SrPdBr6 [R-3, #148] was studied in r2SCAN, where its V/N equals 31 Å^3/atom.
Ba2AgAuIn [Imm2, #44] (under uniaxial strain of -1.2% in the [010] direction) was studied in r2SCAN, where its V/N equals 31 Å^3/atom.
Ag3Rh3Ir6Al4 [Cm, #8] (at 8 gigapascals) was studied in PET-OMAD-S (machine-learned potential), where its V/N equals 14 Å^3/atom.
Pt5Ag [P4/mmm] (+1.6% biaxial strain in the (100) plane) was studied in EAM (force field), where its V/N equals 15 Å^3/atom.
Within PET-OMat-S (machine-learned potential), Pb3ZnSSe3 [Amm2, #38] (at 2 gigapascals) is found to have a V/N of 27 Å^3/atom.
SrLaAgS2Se [Cmcm, #63] was studied in HSE06, where its V/N equals 26 Å^3/atom.
C24H15BiF6O8S8 [P-1] was studied in LDA, where its V/N equals 11 Å^3/atom.
Ba2IrPtSe6 [Fm-3m, #225] was studied in r2SCAN, where its V/N equals 26 Å^3/atom.
Within GFN1-xTB (tight binding), Ga4AlBP6 [P3m1] is found to have a V/N of 21 Å^3/atom.
Within MS-B86bl, ZrSnSi2O8 [I-4] is found to have a V/N of 10 Å^3/atom.
Pd3Ni2AgIn2 [R3m, #160] was studied in BEEF-vdW, where its V/N equals 16 Å^3/atom.
Within PET-OMAD-S (machine-learned potential), Lu3Ru2Al [P4/mmm] (-1.2% biaxial strain in the (001) plane) is found to have a V/N of 19 Å^3/atom.
Within PBEsol, Pt3In [I4/mmm, #139] is found to have a V/N of 16 Å^3/atom. In the lab, Pt3In (Pm-3m) shows a volume of 15.86 Å³/atom (diffraction).
Within PET-OMAD-S+D3(BJ) (machine-learned potential), C6H10ClNPbS2 [P-1] is found to have a V/N of 11 Å^3/atom.
Within PBEsol, HfZrTiSiSe8 [I-4] is found to have a V/N of 22 Å^3/atom.
Within rev-vdW-DF2, S [P3221] (+4.5% biaxial strain in the (11-20) plane) (remark: doubtful: it relaxed to a cell whose proportions differ from the given one's by over 8%) is found to have a V/N of 25 Å^3/atom. As measured, unstrained S (Fddd) has a volume of 25.32 Å³/atom (diffraction).